Calculated properties

[r2SCAN+U+rVV10] rhombohedral ferric fluoride (space group R-3c): volume = 12.1 Å³ per atom; vs expt.: volume = 12.98 Å³/atom (diffraction)
[DFT-PBE] Ni3Cr2F12 (space group R-3): formation energy = -2.09 eV per atom
[DFT-r2SCAN] orthorhombic CrFe2SnGe2 (space group Amm2): formation energy = 0.07 eV per atom
[r2SCAN+rVV10] CoPO3F (space group P63mc): magnetic moment = 0.00 μB per atom
[DFT-PBE] CeTaN3 (space group Pnma): calculated band gap = 0.26 eV
[r2SCAN+rVV10] KTl2Cl6 (space group Fd-3m): formation energy = -1.12 eV per atom
[DFT-r2SCAN] tetragonal Zr2VH6 (space group I4/mmm): magnetic moment = 0.23 μB per atom
[DFT-r2SCAN] Cr5ReB3 (space group Ima2): magnetic moment = 0.02 μB per atom
[DFT-PBE] orthorhombic Ba5Al12 (space group Immm): magnetic moment = 0.00 μB per atom
[DFT-r2SCAN] FeAsO4 (space group I41md): largest atomic moment = 3.83 μB, magnetisation = 0.00 T, lead of parallel spins over the best other order = -139 meV per magnetic atom; vs expt.: FeAsO4 (P21/c): ordered moment = 4.01 μB (for Fe, 4.2 K, time-of-flight neutron powder diffraction)
[DFT-HSE06] monoclinic LiAc2TaO6 (space group P21/c): calculated least direct gap = 5.77 eV
[r2SCAN+rVV10] tetragonal germanium disulphide (GeS2) (space group P42/nmc) (remark: the crystal is unstable): energy given off on taking up O2 = 4.59 eV per molecule
[r2SCANh] tetragonal BaCuTeF (space group P4/nmm): calculated band gap = 1.89 eV; vs expt.: band gap = 2.3 eV
[DFT-PBE] orthorhombic Hf3Co4Si4 (space group Immm): density = 9.57 g/cm³, energy above competing phases = 9 meV/atom, cohesive energy = 6.03 eV/atom, states at Fermi level = 0.74 per eV per atom
[DFT-HSE06] rhombohedral lanthanum metaborate (LaB3O6) (space group R3): static dielectric constant = 13.4
[r2SCAN+rVV10] cubic Ra3AsI3 (space group I4132): volume = 49.7 Å³ per atom